Simulation summary

| formula | symmetry | system | measured | method | remark | result |
|---|---|---|---|---|---|---|
| Ni(BrO3)2 | P21/c | temperature: 300 | - | Boltzmann equation in the hybrid HSE06 | without scattering by spins | directionally averaged HSE06 κL at 300 K 2.28 W/mK; lowest directional lattice thermal conductivity at 300 K from the Boltzmann transport equation with HSE06 1.67 W/mK; max/min LTC anisotropy at 300 K (DFT-HSE06 + BTE) 1.81 |
| Hf2Al3 | Fdd2 | - | - | DFT (r2SCAN) | - | volume 17.9 Å3/atom |
| AsI₂SbZn₄ | #121 | - | - | hybrid DFT (HSE06) | - | calculated minimum direct energy gap 2.17 eV |
| La₄O₄S₃ | #38 | - | - | DFT (r2SCAN) | - | E_form -3.15 eV/atom |
| FeNi₈ | #65 | - | - | DFT (r2SCAN) | - | bulk modulus B 213 GPa |
| InSb₂Se₄Te₂Tl₃ | #12 | - | - | r2SCAN, of the electrons alone, at long wavelengths | - | double refraction 0.179; refractive index (RI) 4.147 |
| B₅NiV₃ | #63 | - | - | DFT (r2SCAN) | - | r2SCAN electron-phonon resistivity at 300 K in the lowest-resistivity direction 18.75 μΩ cm; resistivity anisotropy ρ_max/ρ_min (r2SCAN) 7.36; Ziman resistivity ρe-ph at T = 77 K (r²SCAN) 1.81 μΩ cm; phonon-limited TCR at 300 K 0.472 % per K; Drude relaxation time at 300 K (r2SCAN) 14.9 fs; r2SCAN plasma frequency 3.14 eV |
| alpha-GeTe | R3m | - | - | hybrid DFT (HSE06) | - | valence band complexity factor Nv*K* from HSE06 9.3; HSE06 hole effective mass along the lightest direction 0.20 m_e; HSE06-calculated hole mass mh along the highest-mass direction 0.32 m_e; minimum same-k energy spacing between the topmost valence band and the next near the valence band maximum in HSE06 1.52 eV; assured valence-band Fermi surface complexity factor Nv*K* from HSE06 9.3; assured m*_DOS,h (HSE06) 0.99 m_e |
| Mn2PdF6 | Cm | - | - | r2SCANh | - | calculated minimum direct energy gap 2.25 eV; calculated density 4.56 g cm⁻³; formation energy ΔEcp relative to the most competing phases 71 meV per atom |
| C₃Ca₇F₈N₆ | #12 | (100) slab | - | DFT (r2SCAN) | - | E_surf 0.40 J/m2 |
| Al₂N₄OSiW | #156 | - | - | r2SCAN+rVV10 | - | calculated density 6.04 g cm⁻³; formation energy ΔEcp relative to the most competing phases 96 meV per atom; cohesive energy Ec 6.31 eV/atom |
| AlCsFeH₆ | #149 | (0001) slab, non-spin-polarized | - | r2SCAN+rVV10 | - | E_vac − E_VBM 0.92 eV |
| Cu₇Li₂NbTe₁₂V₂ | #35 | temperature: 600, bands: hse06, carriers: holes, doping: 19 | - | r2SCAN's bands fitted to HSE06's (with spin-orbit coupling) | - | HSE06+SOC band gap of the bands used 0.89 eV |
| LaThSe2 | P4/mmm | - | - | DFT (PBEsol) | - | calculated density 8.40 g cm⁻³; formation energy ΔEcp relative to the most competing phases 15 meV per atom; Fermi-level density of states 0.66 per eV per atom |
| Al₃GaO₁₁PbPt₂ | #186 | - | - | hybrid DFT (HSE06) | - | calculated electronic band gap 2.37 eV |
| ordered Sn₀.₇₅Ge₀.₂₅S | #146 | - | Sn0.75Ge0.25S (Pnma): smallest direct gap 1.31 eV (nanostructure, diffuse reflectance), band gap 1.27 eV (nanostructure, diffuse reflectance) | r2SCANh | - | calculated minimum direct energy gap 2.01 eV; calculated Eg (with SOC) 1.95 eV; calculated density 4.65 g cm⁻³; formation energy ΔEcp relative to the most competing phases 41 meV per atom |